{"compound": "ordered SnS0.25Se0.25Te0.5", "space_group": "R-3m", "system": "at the lattice parameters of Pb4SSeTe2", "method": "DFT-HSE06", "calculated direct band gap [eV]": 0.283}
{"compound": "Y2Se3", "space_group": "P2_1/m", "method": "PET-OMAD-S (machine-learned potential)", "remark": "without LO-TO splitting", "ω_max(Γ) [cm-1]": 227}
{"compound": "LiCuGa2Se3S", "space_group": "Cm", "method": "PET-OMat-S (machine-learned potential)", "transverse elastic wave velocity in the polycrystal [km/s]": 2.390, "Debye temperature ΘD from the average sound velocity [K]": 282.7}
{"compound": "Si", "space_group": "C2/m", "method": "PET-OMat-S (machine-learned potential)", "volume per atom [Å³/atom]": 21.2, "experiment": "Si (Fd-3m): volume = 20.02 Å³/atom (diffraction)"}
{"compound": "L10 MnPd", "system": "under biaxial strain of +0.5% in the (001) plane", "method": "LAK", "magnetic moment per atom [μB per atom]": 0.00}
{"compound": "YZr4O9", "space_group": "P1", "system": "at 10 GPa", "method": "AM05", "calculated band gap [eV]": 0.00}
{"compound": "Zn2SiO4", "space_group": "I-42d", "system": "at 9 GPa", "method": "DFT-PBEsol", "softest optical mode frequency at q = 0 (negative if unstable) [cm-1]": 82.55, "orientationally averaged electronic relative permittivity εr,∞": 3.497, "static refractive index n(0) averaged over directions": 1.870, "extraordinary minus ordinary refractive index": -0.024, "experiment": "Zn2SiO4 (willemite, R-3) at ambient pressure: refractive index = 1.691 (at 589 nm), size of the birefringence = 0.03 (at 589 nm)"}
{"compound": "ZnTiN2", "space_group": "P3m1", "method": "r2SCAN+D3(BJ)-ATM", "volume per atom [Å³/atom]": 10.5}
{"compound": "TaNi5", "space_group": "Cmmm", "method": "PET-OMat-S (machine-learned potential)", "formation enthalpy [eV atom⁻¹]": -0.24}
{"compound": "Ba2SrCa3Mg6", "space_group": "C2/m", "method": "optB88-vdW", "remark": "doubtful: it includes the strain energy of another functional's geometry", "enthalpy of mixing ΔH_mix from the P4/mmm end members BaCaMg2 and SrCaMg2 [meV atom⁻¹]": 0.989}
{"compound": "MgSc2Sn", "space_group": "P4/mmm", "method": "SG4", "directionally averaged resistivity–mean free path product [10⁻¹⁶ Ω m²]": 15.10, "ρλ perpendicular to the c-axis [10⁻¹⁶ Ω m²]": 13.79, "out-of-plane (c-axis) ρλ product [10⁻¹⁶ Ω m²]": 18.63, "Poisson's ratio (Hill)": 0.247, "longitudinal sound velocity vl (polycrystalline) [km/s]": 5.243, "transverse elastic wave velocity in the polycrystal [km/s]": 3.041}
{"compound": "ordered Zr0.5Ti0.5Se2", "space_group": "P2/m", "system": "under biaxial strain of -3% in the (100) plane", "method": "rVV10", "near-Fermi-level density of states (DOS, window half-width ≈ 0.2 eV) [states/eV per atom]": 0.244, "strain energy per atom [meV atom⁻¹]": 16.93, "mean in-plane stress σ∥ (positive = tensile) [GPa]": -3.921}
{"compound": "Sc4PdAg3", "space_group": "P4/mmm", "method": "MACE-MPA-0 (machine-learned potential)", "volume per atom [Å³/atom]": 19.9}
{"compound": "α-quartz SiO2", "space_group": "P3221", "system": "+0.5% uniaxial strain along [0001]", "method": "DFT-r2SCAN", "softest optical mode frequency at q = 0 (negative if unstable) [cm-1]": 128.9, "κl,avg (300 K) [W m⁻¹ K⁻¹]": 6.573, "κL perpendicular to c at room temperature [W m⁻¹ K⁻¹]": 5.163, "lattice thermal conductivity parallel to c (300 K) [W m⁻¹ K⁻¹]": 9.393, "directionally averaged lattice thermal conductivity at room temperature without isotope scattering [W m⁻¹ K⁻¹]": 6.588, "experiment": "unstrained SiO2 (low quartz, P3121): thermal conductivity = 10 W/(m K) (single crystal, along c, 298 K); unstrained SiO2 (quartz, P3121): thermal conductivity = 7.8 W/(m K) (laboratory mineral value); unstrained SiO2 (α-quartz, P3121): thermal conductivity = 0.0621 W/(cm K) (single crystal, in the basal plane, 300 K)"}
{"compound": "Ba3LaO4", "space_group": "C2/m", "system": "under biaxial strain of -4.5% in the (001) plane", "method": "HISS", "near-Fermi-level density of states (DOS, window half-width ≈ 0.2 eV) [states/eV per atom]": 0.211, "strain energy per atom [meV atom⁻¹]": 46.70, "mean in-plane stress σ∥ (positive = tensile) [GPa]": -8.960}
{"compound": "Cr2Pt3", "space_group": "I4/mmm", "method": "DFT (LDA)", "near-Fermi-level density of states (DOS, window half-width ≈ 0.2 eV) [states/eV per atom]": 1.011, "largest atomic spin magnetic moment [μB]": 0.000}
{"compound": "In3SbTe2", "space_group": "Immm", "system": "at 0.5 GPa", "method": "DFT-r2SCAN", "remark": "without LO-TO splitting", "ω_max(Γ) [cm-1]": 129}
{"compound": "Mg3Hf3NiPd5", "space_group": "Cmm2", "system": "at 4 GPa", "method": "PET-MAD-S 1.6 (machine-learned potential)", "softest optical mode frequency at q = 0 (negative if unstable) [cm-1]": 41.74}
{"compound": "HfMo2N", "space_group": "Cmmm", "method": "DFT-HSE06", "softest optical mode frequency at q = 0 (negative if unstable) [cm-1]": 99.45}
{"compound": "Mg2Zn3O5", "space_group": "Cm", "method": "DFT-PBEsol", "conduction-band effective mass [m_e]": 0.24}
{"compound": "CsScS2", "space_group": "P6_3/mmc", "system": "uniaxial strain ∥ [1-100]: -4.5%", "method": "DFT-HSE06", "softest optical mode frequency at q = 0 (negative if unstable) [cm-1]": 46.85}
{"compound": "ZrGaAl2", "space_group": "I4/mmm", "method": "DFT-PBEsol", "near-Fermi-level density of states (DOS, window half-width ≈ 0.2 eV) [states/eV per atom]": 0.314, "Fermi-surface average of vF [10⁵ m/s]": 6.554, "shear modulus (VRH average) [GPa]": 83.82, "E_VRH [GPa]": 200.6, "elastic constant C11 [GPa]": 194.0, "elastic constant C12 [GPa]": 106.8}
{"compound": "CaCdSn", "space_group": "P6_3mc", "method": "rMS-RPBEl", "volume per atom [Å³/atom]": 27.0}
{"compound": "MgLaCd2", "space_group": "R-3m", "system": "at the lattice parameters of MgLaAg2", "method": "DFT-PBEsol", "phonon contribution to the basal-plane electrical resistivity at room temperature [μΩ-cm]": 38.44, "phonon-limited electrical resistivity ρc at room temperature [μΩ-cm]": 35.68, "total EPC strength λ": 0.573, "electronic mean free path ℓ at room temperature [nm]": 4.631}